DFT results

crystal; space group; case; functional; average volume per atom [Å³/atom]; expt.
Hg₂GeSiAs₄; C2; -; PET-OMAD-S (machine-learned potential); 24; -
SbF5; I4/m; -; r²SCAN+D3(BJ); 13; -
VCrPt₆; P4/mmm; (001) in-plane biaxial strain of -1.5%; BEEF-vdW; 15; -
Ba3W2O9; R-3m; -; MACE-MPA-0+D3(BJ) (machine-learned potential); 15; Ba3W2O9 (R-3c): volume = 14.77 Å³/atom (diffraction)
LaZnIn; P6₃mc; -; PET-MAD-S 1.6 (machine-learned potential); 26; -
C₆H₁₂N₂S₄; P-1; under an applied pressure of 4 GPa; DFT-LDA; 8; -
HgZn4S2Te3; Cm; -; GGA-PBEsol; 25; -
Mg₃PN₃; P6₃/mmc; under an applied pressure of 1.5 GPa; r²SCAN-L; 13; -
Sn₃Ge₃Se₅Te; P4mm; (001) in-plane biaxial strain of +0.8%; HSE; 26; -
AuSi4Sb2; C2/m; -; GGA-PBEsol; 21; -
In2ZnN; Cmcm; -; GGA-PBEsol; 17; -
GeIn4STe6; P-3m1; -; rev-vdW-DF2; 29; -